Computed values

* AsP₂ (space group C2/m): LDA mean density of states in a window of roughly ±0.4 eV centred on E_F 0.356 states/eV per atom
* rutile vanadium(IV) oxide: PBE volume 10.0 Å^3/atom; vs measured: volume = 9.77 Å³/atom (diffraction)
* AgNb₂Ru₃ (space group R-3m): PET-OMat-S (machine-learned potential) lowest zone-centre optic mode frequency (negative when imaginary) -85.23 cm^-1
* Bi₄GeTe₇ (space group P-3m1), -0.75% uniaxial deformation along [1-100]: rVV10 (remark: doubtful) cell parameter along the c axis 24.32 angstrom; vs measured: unstrained Bi4GeTe7 (GeSb4Te7 type, trigonal, P-3m1): c = 23.925 Å
* C₃Ta₂Zr (space group C2/m), C2/m atomic arrangement with 50% mixed pairs: PBEsol cell parameter a 16.56 angstrom, b lattice parameter 3.191 angstrom, cell parameter along the c axis 5.526 angstrom, D_calc 11.80 g/cc, ⟨d_NN⟩ 2.233 angstrom, conventional unit cell angle β 109.4 deg
* S₂SeZn₃ (space group P3m1): PBE volume 21.4 Å^3/atom
* Al₃B₅N₈ (space group Pmm2): rev-vdW-DF2 volume 10.7 Å^3/atom
* Fe₄Ga₂NbTa (space group R-3m): MACE-MPA-0 (machine-learned potential) elastic modulus C44 87.98 GPa
* Li₂TeO₃ (lithium tellurite) (space group Cc), +1% biaxial strain parallel to (100): LDA (remark: doubtful) hole effective mass (harmonic mean over directions) 2.373 mₑ
* AlTaO₄ (aluminium tantalate) (space group I4₁/amd): PBEsol bulk elastic modulus 257 GPa
* Cu₂TiW (space group Pmm2): optB86b-vdW mean density of states in a window of roughly ±0.2 eV centred on E_F 0.801 states/eV per atom, ⟨v_F⟩ 3.794 10⁵ m/s
* KO₂STa (space group P4mm): PBE D_calc 5.003 g/cc, ⟨d_NN⟩ 2.207 angstrom, cell parameter a 3.840 angstrom, cell parameter along the c axis 6.394 angstrom, avg. NN distance at the Ta site (5 neighbors) 2.037 angstrom
* AsBi₃ (space group Cm): PET-OMat-S (machine-learned potential) (remark: without LO-TO splitting) top zone-centre optical mode 149 cm^-1
* As₄In₅Sb (space group I-4m2), [100]–[001] shear strain: +0.75%: MACE-MPA-0+D3(BJ) (machine-learned potential) strain energy per atom 0.152 meV per atom, stress in shear 0.217 GPa
* Mo₆SbSe₈ (space group R-3): PBEsol formation energy from the elements -0.48 eV/atom
* Pb₂SSe (space group P4/mmm), -1.2% biaxial strain parallel to (110): PET-OMat-S (machine-learned potential) volume 28.0 Å^3/atom
* PbO (space group Pmn21): rev-vdW-DF2 D_calc 9.720 g/cc, ⟨d_NN⟩ 2.250 angstrom, cell parameter a 3.528 angstrom, b lattice parameter 6.054 angstrom, avg. NN distance at the Pb site (3 neighbors) 2.358 angstrom; vs measured: PbO (phase not stated): density = 9.21 g/cm³
* Al₂As₂GaP (space group P3m1), -0.75% uniaxial deformation along [0001]: GW (G0W0 from PBE) calculated minimum direct energy gap 1.891 eV
* Tl (thallium metal) (space group P6₃/mmc), at a pressure of 4.5 GPa: PBE volume 27.6 Å^3/atom; vs measured: Tl (P63/mmc) at ambient pressure: volume = 28.57 Å³/atom (297 K, diffraction)
* NbAs (niobium monoarsenide) (space group I4₁md), +2.4% biaxial strain parallel to (001): PBEsol cell parameter a 3.524 angstrom, cell parameter along the c axis 11.32 angstrom, D_calc 7.930 g/cc, ⟨d_NN⟩ 2.617 angstrom, minimum distance from Nb to its nearest neighbors 2.617 angstrom, d_max from Nb to its first coordination shell 2.647 angstrom; vs measured: unstrained NbAs (I41md): a = 3.45, c = 11.671 Å (single crystal, 295 K, single-crystal X-ray diffraction); unstrained NbAs (tetragonal, I41md): density = 7.93 g/cm³
* Al₃Ru (space group R-3m): PBEsol mean density of states in a window of roughly ±0.2 eV centred on E_F 0.458 states/eV per atom, ⟨v_F⟩ 7.395 10⁵ m/s
* rhombohedral lanthanum aluminum oxide (space group R-3c), +1% biaxial strain parallel to (11-20): PBEsol (remark: without LO-TO splitting) top zone-centre optical mode 741 cm^-1
* GeSe₂Sn (space group Pmc2₁): rev-vdW-DF2 D_calc 5.725 g/cc, ⟨d_NN⟩ 2.637 angstrom, cell parameter a 4.029 angstrom, b lattice parameter 4.451 angstrom, cell parameter along the c axis 11.30 angstrom, avg. NN distance at the Se site (3 neighbors) 2.713 angstrom
* Hf₂VY (space group Pmm2): PBE volume 22.4 Å^3/atom
* rhombohedral double perovskite Ba₂BiO₆Ta, +1% biaxial strain parallel to (0001): PBE strain energy per atom 2.064 meV per atom, average in-plane stress (σ_xx + σ_yy)/2 (tensile > 0) 2.149 GPa
* 4H-germanium carbide (space group P6₃mc), ε_biax = +2% in the (0001) plane, all other strains zero: PBEsol lowest zone-centre optic mode frequency (negative when imaginary) 116.6 cm^-1
* Sn2GeSi4 (space group R3m), +1% biaxial strain in the (0001) plane, other dimensions held: PBE mean density of states in a window of roughly ±0.4 eV centred on E_F 0.134 states/eV per atom, strain energy per atom 2.117 meV per atom, average in-plane stress (σ_xx + σ_yy)/2 (tensile > 0) 1.431 GPa
* LaB₆ (lanthanum hexaboride) (space group Pm-3m), at a pressure of 8 GPa: LDA mean density of states in a window of roughly ±0.2 eV centred on E_F 0.127 states/eV per atom
* zinc-blende GaP (space group F-43m): PBEsol Hill-averaged Poisson ratio 0.241, empirical-model Hv 8.086 GPa, aggregate compressional wave velocity V_P 6.137 km s⁻¹, transverse wave speed c_T in a polycrystalline solid 3.586 km s⁻¹, Debye temperature from elastic wave velocities 435.6 K; vs measured: Poisson's ratio = 0.31 (single crystal), Knoop hardness = 9.5 GPa, longitudinal speed of sound = 6.32 km/s (298 K), transverse speed of sound = 3.75 km/s, Debye temperature = 445 K (cubic, 300 K)
* HfSn2GeO8 (space group Cmm2): PBE formation energy from the elements -2.09 eV/atom
* AsGa₄PSb₂ (space group I-4): WC calculated band gap E_g 0.41 eV
* Ge4S2SeTe (space group Pm), Pm order with 67% unlike pairs: LDA (remark: doubtful: it includes the strain energy of another functional's geometry) configurational energy relative to the ordered Pm structure containing 22% unlike pairs 0.088 meV per atom